crystal & space group & case & lab value & method & remark & result \\
\hline
BaSr2H3O3Br3 & R3 & - & - & DFT-PBEsol & - & longitudinal speed of sound in a polycrystal 3.400 km/s; transverse speed of sound in a polycrystal 1.632 km/s; elastic Debye temperature 202.0 K \\
CaAuAgGeTe$_4$ & I$\bar{4}$ & - & - & DFT-PBEsol & - & formation energy -0.3 eV per atom \\
ordered Mg$_{0.2}$Cd$_{0.6}$Hg$_{0.2}$Se$_{0.2}$Te$_{0.8}$ & Cm & - & - & vdW-DF-cx & - & formation energy -0.4 eV per atom \\
Au$_4$LaBa & Cmmm & - & - & DFT-HSE06 & - & theoretical band gap 0.0 eV \\
ordered CdSiP$_{1.5}$Sb$_{0.5}$ & C2 & - & - & DFT-PBEsol & doubtful & static dielectric constant 15 \\
PdTi$_2$ScN & I4/mcm & - & - & PBEsol+DMFT & - & largest lasting moment of a d shell in the paramagnet 0.161 μB; largest instantaneous moment of a d shell 1.587 μB; mass enhancement of the quasiparticles 1.197 \\
PtSrAs & P$\bar{6}$m2 & - & - & DFT-r2SCAN & - & density 8.366 g/cm³; mean distance to the nearest neighbour 2.755 Å; lattice constant a 4.268 Å; lattice constant c 4.500 Å; mean distance from the Sr site to its 12 nearest neighbours 3.337 Å \\
MoSi$_2$C$_3$ & Imm2 & - & - & DFT (LDA) & doubtful: it includes the strain energy of another functional's geometry & formation energy 0.3 eV per atom \\
Hf$_2$N & R$\bar{3}$m & - & - & DFT-HSE06 & - & theoretical band gap 0.0 eV \\
Li2SOH2 & Pmn21 & - & - & r²SCAN+rVV10 & - & electron effective mass 0.72 electron masses \\
SnBr$_2$ & C2/m & under an applied pressure of 8 GPa & SnBr2 (Pnma) at ambient pressure: band gap 3.4 eV (powder, 300 K, diffuse reflectance) & DFT-HSE06 & - & theoretical smallest direct gap 2.020 eV \\
AlAgNiCo & Pmm2 & - & - & PET-OMat-S (machine-learned potential) & - & formation energy 0.0 eV per atom \\
VZnAgO$_4$ & I$\bar{4}$ & under biaxial strain of +0.8% in the (100) plane & - & WC & - & theoretical band gap 2.2 eV \\
L12 Cu$_3$Fe & - & - & - & DFT-HSE06 & not the ground state & volume 12 Å³ per atom \\
TlK$_2$CsCl$_4$ & P2/m & - & - & HISS & - & bulk modulus 17 GPa \\
BiCaBaF & P4/nmm & - & - & DFT-PBEsol & - & elastic constant C33 43.57 GPa; elastic constant C44 17.56 GPa; Poisson's ratio (Hill average) 0.289; longitudinal speed of sound in a polycrystal 3.115 km/s; transverse speed of sound in a polycrystal 1.698 km/s; elastic Debye temperature 182.5 K \\